DFT results

1. Heusler Rh$_2$CuSn (space group No. 225): vdW-DF3-opt2 volume 14.7 A^3/atom; vs experiment: volume = 14.51 Å³/atom (diffraction)
2. bcc Fe: vdW-DF2 volume 12.1 A^3/atom; vs experiment: volume = 11.84 Å³/atom (diffraction)
3. Gd2CuO4 (space group I4/mmm): r²SCAN volume 12.8 A^3/atom; vs experiment: volume = 12.75 Å³/atom (diffraction)
4. orthorhombic Ba$_3$Tb$_2$P$_4$S$_{16}$ (space group No. 60): HSE06 volume 25.6 A^3/atom; vs experiment: volume = 24.74 Å³/atom (293 K, diffraction)
5. orthorhombic Cs$_2$Sb (space group No. 62): vdW-DF3-opt2 volume 46.6 A^3/atom; vs experiment: volume = 46.27 Å³/atom (diffraction)
6. cubic NdPt$_2$ (space group No. 227): rev-vdW-DF2 volume 19.4 A^3/atom; vs experiment: volume = 18.98 Å³/atom (diffraction)
7. hcp Hf (space group No. 194): HSEsol volume 22.1 A^3/atom; vs experiment: volume = 22.35 Å³/atom (diffraction)
8. OsO2 (space group P42/mnm): r2SCAN+D4 volume 10.6 A^3/atom; vs experiment: volume = 10.75 Å³/atom (diffraction)
9. Ta$_4$AlC$_3$ MAX phase: rev-vdW-DF2 volume 12.7 A^3/atom; vs experiment: volume = 12.64 Å³/atom (293 K, diffraction)
10. Na2Ti3O7 (space group P21/m): HSE06 volume 12.1 A^3/atom; vs experiment: volume = 12.16 Å³/atom (diffraction)
11. half-Heusler MnPtSn: PBE0 volume 20.4 A^3/atom; vs experiment: volume = 20.47 Å³/atom (diffraction)
12. high-temperature GeS$_2$: PBE0 (remark: it relaxed far from the starting structure) volume 31.3 A^3/atom; vs experiment: volume = 25.78 Å³/atom (diffraction)